According to PET-MAD-S 1.6 (machine-learned potential), Ag2In2SeS3 [C2] has a bulk elastic modulus of 50 GPa. At the r2SCAN+D3(BJ) level, a nanosheet of Bi2InSbS6 shows a CBM effective mass of 0.22 m_0. According to r²SCAN, ordered Ge0.125Si0.875 [Pm, #6] (uniaxial strain ∥ [001]: +2.4%) (remark: without LO-TO splitting) has a highest-frequency Γ mode without LO–TO splitting of 502 cm-1. At the optB88-vdW level, La2Cl3I3 [Amm2] (+1.5% uniaxial strain along [100], other dimensions held) shows a theoretical min. direct gap of 1.979 eV. At the r2SCAN+D3(BJ) level, Zr2SSe2Te [P3m1] shows an atomic volume of 26.2 Å^3/atom. At the MS2 level, cubic perovskite CdHfO3 (remark: doubtful) shows an electronic density of states near the Fermi level (within about 0.2 eV) of 0.044 states/eV per atom. According to r2SCAN+rVV10, WMoS2Te2 [P-6m2, #187] (P = 4 GPa) has a lowest Γ-point phonon frequency excluding acoustic modes (imaginary reported as negative) of 35.18 cm-1. At the GGA-PBEsol level, a nanosheet of ordered PbS0.5Se0.5 (remark: doubtful) shows an ionization potential (IP) of 4.51 eV. At the r²SCAN level, KOsCa2O6 [Fm-3m, #225] shows an atomic volume of 14.8 Å^3/atom. According to GGA-PBE, beta-PtO2 [Pnnm] has an atomic volume of 11.1 Å^3/atom. At the GGA-PBE level, MgSiO3 [C2/m, #12] shows a CBM effective mass of 0.43 m_0. At the HSE06@PBE level, WSe3 [P4/ncc, #130] (under biaxial strain of -0.5% in the (001) plane) shows a theoretical electronic band gap of 0.81 eV. According to LDA, Ca3ZnO4 [Imm2, #44] has an atomic volume of 14.6 Å^3/atom. According to MACE-MPA-0 (machine-learned potential), CaCl2-type CaBr2 [Pnnm] (remark: doubtful) has an atomic volume of 34.7 Å^3/atom. In experiments on CaBr2 (Pnnm), the volume is 32.74 Å³/atom (diffraction). At the LDA level, WCu5 [R-3c] shows an electronic density of states near the Fermi level (within about 0.4 eV) of 0.668 states/eV per atom. At the GGA-PBE level, SnGeBiSb3Te8 [Pm, #6] shows an atomic volume of 31.9 Å^3/atom. At the rVV10 level, ordered AgCl0.5I0.5 [Amm2, #38] shows a heat of formation of -0.46 eV atom⁻¹. At the rev-vdW-DF2 level, Pb4Bi2S5Te2 [R-3m, #166] shows an atomic volume of 28.5 Å^3/atom. According to SevenNet-l3i5 (machine-learned potential), layered perovskite Li2SrTa2O7 [I4/mmm, #139] (under biaxial strain of -1.2% in the (001) plane) has a strain energy of 3.853 meV atom⁻¹ and an average of the two in-plane principal stresses (tension taken as positive) of -4.224 GPa. According to PBE+D3(BJ), Sc2S2Se [P-3m1, #164] has a heat of formation of -1.53 eV atom⁻¹. At the r²SCAN level, Ca3Pb [Pm-3m, #221] shows an atomic volume of 32.1 Å^3/atom. According to GGA-PBE, HfFe5Sn2Ge2 [Cm] (+3% biaxial strain in the (100) plane) has an a-axis length of 8.993 Å, a lattice parameter b of 5.539 Å, a cell parameter along the c axis of 7.384 Å, a mass per unit volume of 8.243 g/cc, an average nearest-neighbor distance of 2.578 Å and a minimum distance from Ge to its nearest neighbors of 2.583 Å. According to PET-MAD-S 1.6 (machine-learned potential), Ba2OI2 [Cmmm, #65] (uniaxial strain ∥ [010]: -1%) has an atomic volume of 34.6 Å^3/atom. At the HSE06@PBE level, a nanosheet of ordered In0.75Ga0.25S shows a theoretical min. direct gap of 2.934 eV.